Ba2CrNbO6 (space group R-3m) | r2SCAN meta-GGA | largest site-resolved magnetic moment: 2.30 μB | volume magnetization μ_0M: 0.00 T | energetic preference for ferromagnetism over the lowest-lying alternative ordering: -25 meV per magnetic atom
Al₂VO₄ (space group Imma) | HSE06 hybrid DFT | largest site-resolved magnetic moment: 2.12 μB | volume magnetization μ_0M: 0.00 T | energetic preference for ferromagnetism over the lowest-lying alternative ordering: -239 meV per magnetic atom
Na₂CrMoS₄ (space group P2/c) | r2SCAN meta-GGA | largest site-resolved magnetic moment: 2.74 μB | volume magnetization μ_0M: 0.00 T | energetic preference for ferromagnetism over the lowest-lying alternative ordering: -321.8 meV per magnetic atom
Sr₃Fe₂O₅Br₂ (space group I4/mmm) | GGA-PBE | largest site-resolved magnetic moment: 3.29 μB | volume magnetization μ_0M: 0.00 T | energetic preference for ferromagnetism over the lowest-lying alternative ordering: -294 meV per magnetic atom [experimental value: ordered moment 4.08 μB (for Fe, 4 K, neutron powder diffraction)]
chromium antimonate (space group I4₁md) | GGA-PBE | largest site-resolved magnetic moment: 2.30 μB | volume magnetization μ_0M: 0.00 T | Fermi-level spin polarization magnitude: 0.0 % | energetic preference for ferromagnetism over the lowest-lying alternative ordering: -24 meV per magnetic atom
Ba2CuPdO4 (space group P21/m) | r2SCAN meta-GGA | largest site-resolved magnetic moment: 0.49 μB | energetic preference for ferromagnetism over the lowest-lying alternative ordering: -89.6 meV per magnetic atom
TlCoF₆ (space group Fm3̄m) | r2SCAN+U | largest site-resolved magnetic moment: 3.12 μB | volume magnetization μ_0M: 0.00 T | energetic preference for ferromagnetism over the lowest-lying alternative ordering: -34 meV per magnetic atom
Mg₃MnO₄ (space group Pm3̄m) | r2SCAN+U | largest site-resolved magnetic moment: 4.15 μB | volume magnetization μ_0M: 0.00 T | energetic preference for ferromagnetism over the lowest-lying alternative ordering: -79 meV per magnetic atom
Mn₂Ni₆H (space group Fm3̄m) | r2SCAN meta-GGA | largest site-resolved magnetic moment: 3.66 μB | volume magnetization μ_0M: 1.39 T | Fermi-level spin polarization magnitude: 31 % | energetic preference for ferromagnetism over the lowest-lying alternative ordering: 92 meV per magnetic atom
V₆Cr₃B₂C₇ (space group Amm2) | GGA-PBE | largest site-resolved magnetic moment: 0.77 μB | volume magnetization μ_0M: 0.00 T | Fermi-level spin polarization magnitude: 0.0 % | energetic preference for ferromagnetism over the lowest-lying alternative ordering: -41 meV per magnetic atom
AgNiCl3 (space group R-3) | r2SCAN meta-GGA | largest site-resolved magnetic moment: 1.59 μB | volume magnetization μ_0M: 0.00 T | energetic preference for ferromagnetism over the lowest-lying alternative ordering: -2 meV per magnetic atom
MnTcO₃ (space group R3̄) | r2SCAN+U | largest site-resolved magnetic moment: 4.09 μB | volume magnetization μ_0M: 0.00 T | energetic preference for ferromagnetism over the lowest-lying alternative ordering: -40 meV per magnetic atom